First-principles data

At the r²SCAN+D3(BJ) level, GeAsSe in Pnna (+3% biaxial strain in the (001) plane) shows a lowest ω_opt(Γ) (< 0 if imaginary) of 27.02 cm⁻¹.

According to r²SCAN+rVV10, ordered InP0.5As0.25Sb0.25 in I-42m, no. 121 has a V/N of 28.3 Å³ per atom.

At the r2SCAN meta-GGA level, ordered Ga0.25In0.75As in Pmn21, no. 31 shows a V/N of 26.9 Å³ per atom.

At the PET-OMat-S (machine-learned potential) level, PtPdTi6 in Pm-3, no. 200 shows a ΔE_f of -0.51 eV per atom.

At the HSE06 hybrid DFT level, InCu2Mg3 in P4/mmm, no. 123 shows a V/N of 18.2 Å³ per atom.

According to TM, Al2CO in P-4m2, no. 115 has a V/N of 11.0 Å³ per atom.

According to DFT (PBEsol), Ag2NiLa3 in P4/mmm, no. 123 has a mass density of 7.812 g/cm^3, an average distance from each atom to its closest neighbor of 3.126 Å, a cell parameter a of 3.612 Å, a c-axis lattice parameter of 11.26 Å and an average La-site bond length (first coordination sphere) of 3.350 Å.

At the DFT (PBEsol) level, CsNbBr6 in R-3m (on the lattice of CsNbCl6) (remark: doubtful) shows a low-frequency dielectric constant of 17.4.

According to r2SCAN meta-GGA, MgHg2SSe2 in Cmc21 has a calculated smallest direct gap of 0.775 eV.

At the revTPSS level, Ru6AlNb2Ti3 in C2/m, no. 12 shows an average DOS within approximately ±0.4 eV of the Fermi level of 0.445 states/eV per atom.

According to DFT (PBEsol), NbZr3Ta8 in C2/m, no. 12 has an average distance d_avg from Nb to the 8 nearest atoms of 2.914 Å and an average distance d_avg from Zr to the 8 nearest atoms of 2.965 Å.

According to r2SCAN meta-GGA, SnAuPr in P63mc, no. 186 has a ΔE_f of -0.95 eV per atom.

At the HSE12s level, SnAl2Se in I-42d, no. 122 shows a calculated band gap E_g of 1.61 eV.

According to r²SCAN+rVV10, CuYSi in P4/nmm, no. 129 has a ΔE_f of -0.70 eV per atom.

According to r2SCAN meta-GGA, LaInSe2 in Pmn21 has a ΔE_f of -1.58 eV per atom.

At the HSE06 hybrid DFT level, Ge3Si11 in R3m, no. 160 (under uniaxial strain of +2.4% in the [1-100] direction) shows a cell parameter a of 3.945 Å, a c-axis lattice parameter of 66.27 Å, a mass density of 2.983 g/cm^3, an average distance from each atom to its closest neighbor of 2.368 Å, a shortest center-to-vertex distance in the Ge coordination polyhedron of 2.394 Å and a first-shell Ge bond distance (max.) of 2.414 Å.

At the HSE06 hybrid DFT level, RbMgTlF4 in I4mm shows a calculated band gap E_g of 5.35 eV.

According to SevenNet-l3i5 (machine-learned potential), RbCO3 in R-3c, no. 167 has a lowest ω_opt(Γ) (< 0 if imaginary) of 42.26 cm⁻¹.

At the r2SCAN meta-GGA level, PbMn3 in Pm-3m, no. 221 (remark: not the ground state) shows a ΔE_f of 0.18 eV per atom.

According to TM, AlBN2 in R3m, no. 160 (at 6 GPa) has a V/N of 8.0 Å³ per atom.

At the evGW0@r²SCAN level, NaGeSb in P63mc (+2% biaxial strain in the (0001) plane, other dimensions held) shows a calculated smallest direct gap of 0.592 eV.

At the DFT-LDA level, ordered In0.5Ga1.5Se2Te in Cm, no. 8 shows a calculated smallest direct gap of 0.483 eV.

At the r2SCAN meta-GGA level, Al3NiCoRu in P4mm, no. 99 (+1% (001) biaxial strain) shows a strain energy of 2.723 meV/atom and a direction-averaged in-plane stress σ_ip (positive for tension) of 3.466 GPa.

Experiment gives CaCO3 (Ama2) a volume of 12.22 Å³/atom (diffraction). According to DFT-LDA, CaCO3 in Ama2, no. 40 has a V/N of 11.4 Å³ per atom.